{"formula": "ScGe2SbS5", "case": "sheet, -2% uniaxial strain along a shortest lattice vector", "xc": "hybrid DFT (HSE06)", "computed band gap [eV]": 1.19}
{"formula": "Sr₂MgWS₆", "sg": "I4/m, tetragonal", "xc": "vdW-DF-C09", "computed band gap [eV]": 0.00}
{"formula": "ZrSiC₂", "sg": "P6₃mc, hexagonal", "xc": "PBE0@PBE", "computed band gap [eV]": 2.17}
{"formula": "cadmium thiogallate (CdGa₂S₄)", "case": "uniaxial strain ε = +3% along [100]", "xc": "HSE06@PBE", "computed band gap [eV]": 3.09, "expt.": "unstrained CdGa2S4 (I-4): band gap = 3.44 eV (298 K, direct; nature of gap disputed, absorption)"}
{"formula": "HfZrBr₄Cl₄", "sg": "P2, monoclinic", "case": "uniaxial strain ε = +3% along [100]", "xc": "DFT (LDA)", "computed band gap [eV]": 2.72}
{"formula": "Fe", "sg": "Fm-3m, cubic", "case": "spin-restricted", "xc": "r2SCAN+rVV10", "computed band gap [eV]": 0.00, "expt.": "Fe (Im-3m): band gap = 0 eV (a metal, no gap)"}
{"formula": "NaInCl₄", "sg": "R-3m, rhombohedral", "xc": "HSE06@PBE", "computed band gap [eV]": 2.96}
{"formula": "In₃GaN₃As", "sg": "Pm, monoclinic", "case": "uniaxial strain ε = -2.4% along [100]", "xc": "DFT (LDA)", "computed band gap [eV]": 0.00}
{"formula": "Se", "sg": "P3₁21, trigonal", "case": "under biaxial strain of +1% in the (0001) plane", "xc": "GLLB-SC", "computed band gap [eV]": 1.03, "expt.": "unstrained Se (hexagonal selenium, P3121): band gap = 1.8 eV (quoted experimental value)"}
{"formula": "CuAu-ordered GaAlAs₂", "xc": "DFT (r2SCAN)", "computed band gap [eV]": 1.45}
{"formula": "h-BN-type MgO", "xc": "GW (G0W0 from PBE)", "computed band gap [eV]": 5.45, "expt.": "MgO (rock-salt, Fm-3m): band gap = 7.8 eV (approximate)"}
{"formula": "In₂GaP₃", "sg": "P3m1, trigonal", "case": "ε_biax = +1.5% in the (0001) plane, all other strains zero", "xc": "GLLB-SC", "computed band gap [eV]": 1.16}
{"formula": "Ge2SSe", "sg": "P21/m", "case": "+4.5% shear strain between [100] and [010]", "xc": "DFT (PBE)", "computed band gap [eV]": 0.83, "expt.": "unstrained Ge2SSe (alloy, Pnma): band gap = 1.28 eV (optical absorption)"}
{"formula": "MnZnSeTe", "sg": "P3m1", "xc": "DFT (PBE)", "remark": "not the ground state", "computed band gap [eV]": 0.00}
{"formula": "MgZn2-type ScOs₂", "case": "uniaxial strain ε = +1.5% along [1-100]", "xc": "DFT (r2SCAN)", "computed band gap [eV]": 0.00, "expt.": "unstrained ScOs2 (C14, P63/mmc): band gap = 0 eV (a metal, no gap)"}
{"formula": "LaF3", "sg": "Pnma", "xc": "DFT (r2SCAN)", "remark": "doubtful: the pseudopotential, basis or grid may have caused an error", "computed band gap [eV]": 8.58, "expt.": "LaF3 (P-3c1): band gap = 10.0 eV (approximate value)"}